DFT results

r²SCAN+D3(BJ)-ATM predicts that tetragonal Sr2HfZrO6 (I4/m) has a volume of 13.7 Å^3/atom. DFT (PBEsol) predicts that tetragonal EuAg2GaGe (I4mm) has a stiffness matrix element C13 of 68.91 GPa, a stiffness matrix element C33 of 124.2 GPa, a stiffness matrix element C44 of 38.56 GPa, a maximum local spin moment of 6.738 μB, a VRH Poisson's ratio of 0.315 and a speed of sound (longitudinal, polycrystalline) of 3.799 km s⁻¹. rVV10 gives monoclinic Sn3Se4TeS (Cm) (in the Pt3Se4TeS lattice) (remark: without LO-TO splitting) a highest phonon wavenumber at q = 0 (without LO–TO splitting) of 268 cm⁻¹. DFT (PBEsol) gives rhombohedral Ta2FeZn3 (R-3m) (remark: not the ground state) a density ρ of 12.24 g cm⁻³, an avg. NN distance rNN of 2.586 angstrom, a unit-cell edge length a of 4.886 angstrom, a lattice constant c of 12.09 angstrom and an average distance from the Ta site to its 16 nearest neighbors of 2.906 angstrom. r2SCAN meta-GGA predicts that Ag2GeSTe2 (Cmc21) (remark: doubtful: the gap is so narrow that the bands may be inverted) has an electron effective mass m* of 0.09 m0. r2SCAN meta-GGA predicts that SrCaMgN6C6O6 (R3) has a volume of 10.3 Å^3/atom. CAM-B3LYP+SOC gives monoclinic In2Ti2O7 (C2/m) (under biaxial strain of -2% in the (001) plane) a computed electronic band gap of 8.02 eV. As measured, W0.5Mo0.5Se2 (monolayer, P63/mmc) has an optical gap of 1.57 eV (monolayer, 300 K, photoluminescence). rev-vdW-DF2 gives hexagonal ordered W0.5Mo0.5Se2 (P-6m2) a computed electronic band gap of 0.92 eV. r2SCAN meta-GGA gives tetragonal NbIrCo2 (P4/mmm) (under biaxial strain of -0.8% in the (110) plane) a volume of 12.7 Å^3/atom. r2SCAN meta-GGA predicts that orthorhombic LiAgS (Cmme) has a volume of 19.0 Å^3/atom. HSE06 hybrid DFT gives monoclinic ZnCd3S2Te2 (Cm) a computed Eg^dir of 1.419 eV. r²SCAN+rVV10 gives LiSnP (P3m1) a volume of 22.2 Å^3/atom. SevenNet-0 (machine-learned potential) predicts that tetragonal RuPtCoNi5 (P4/mmm) has a volume of 11.9 Å^3/atom. r²SCAN+D3(BJ)-ATM predicts that orthorhombic HfTiSi2O8 (C222) (-2.25% strain applied along the [010] axis) has an energy relative to the unstrained structure of 3.803 meV/atom and an applied uniaxial stress (σ > 0 for tension) of -5.083 GPa. r2SCAN meta-GGA gives HgMn3S2Te2 (Cm) a magnetic moment per atom of 0.00 Bohr magnetons per atom. HSE06+D3(BJ) gives trigonal ZrSn2S5Se (P3m1) ((0001)-plane biaxial strain: +1.6%, cell clamped out of plane) (remark: without LO-TO splitting) a highest phonon wavenumber at q = 0 (without LO–TO splitting) of 358 cm⁻¹. optB88-vdW predicts that trigonal InGaSeTe (P3m1) ((0001)-plane biaxial strain: -1.5%, cell clamped out of plane) has an energy relative to the unstrained structure of 3.508 meV/atom and a mean biaxial stress (tension positive) of -1.276 GPa. r²SCAN+D3(BJ) predicts that tetragonal Ti2SiPTe2 (P-4m2) has a lowest q = 0 optical phonon frequency ν_opt (minus sign if imaginary) of 72.64 cm⁻¹. SevenNet-0 (machine-learned potential) predicts that rhombohedral Ta2CoIr3 (R-3m) (remark: without LO-TO splitting) has a highest phonon wavenumber at q = 0 (without LO–TO splitting) of 305 cm⁻¹. r²SCAN+D3(BJ) gives triclinic CuAgHgGeS3Te (P1) an Ag2HgGeS3Te–Cu2HgGeS3Te mixing energy (Cm endmembers as reference) of -0.461 meV/atom. HSE06 hybrid DFT predicts that Mg4Te3S (Cm) has a shortest center-to-vertex distance in the Te coordination polyhedron of 2.742 angstrom and a maximum first-shell bond length around tellurium of 2.829 angstrom. DFT (PBEsol) gives tetragonal Ta2W (P4/nmm) a lowest q = 0 optical phonon frequency ν_opt (minus sign if imaginary) of 74.90 cm⁻¹. MACE-MPA-0+D3(BJ) (machine-learned potential) gives Hf2TiGeC4 (P3m1) (remark: doubtful: it relaxed to a cell whose proportions differ from the given one's by over 8%) a lowest q = 0 optical phonon frequency ν_opt (minus sign if imaginary) of 59.71 cm⁻¹. HSE06 hybrid DFT predicts that trigonal AuPbAs (P3m1) has a bulk modulus B of 61 GPa. DFT (PBEsol) predicts that orthorhombic SrAu2GaSn (Imm2) has a lowest q = 0 optical phonon frequency ν_opt (minus sign if imaginary) of 43.79 cm⁻¹. r2SCAN meta-GGA predicts that BAl3P3Sb (Amm2) has a volume of 20.1 Å^3/atom. DFT (PBEsol) predicts that orthorhombic CaPbHf2O6 (Imm2) has a lowest q = 0 optical phonon frequency ν_opt (minus sign if imaginary) of -46.67 cm⁻¹, an ε∞ (isotropic average) of 5.435 and a n∞ (orientational average) of 2.331. MACE-MPA-0 (machine-learned potential) gives trigonal TaVN (P31m) a ΔHf of -0.88 eV/atom. DFT (PBEsol) gives Y3LuZn2In2 (P-4m2) a ΔHf of -0.44 eV/atom. HSE06 hybrid DFT gives tetragonal EuFCl (P4/nmm) (remark: without LO-TO splitting) a highest phonon wavenumber at q = 0 (without LO–TO splitting) of 304 cm⁻¹. rVV10 gives rhombohedral Hf2TiSe6 (R-3) (under biaxial strain of +3% in the (0001) plane) (remark: without LO-TO splitting) a highest phonon wavenumber at q = 0 (without LO–TO splitting) of 209 cm⁻¹. r2SCAN meta-GGA predicts that tetragonal LaInAl3 (I4mm) has a density ρ of 4.899 g cm⁻³, an avg. NN distance rNN of 2.799 angstrom, a unit-cell edge length a of 4.445 angstrom, a lattice constant c of 11.48 angstrom and an average distance from the In site to its 5 nearest neighbors of 2.747 angstrom.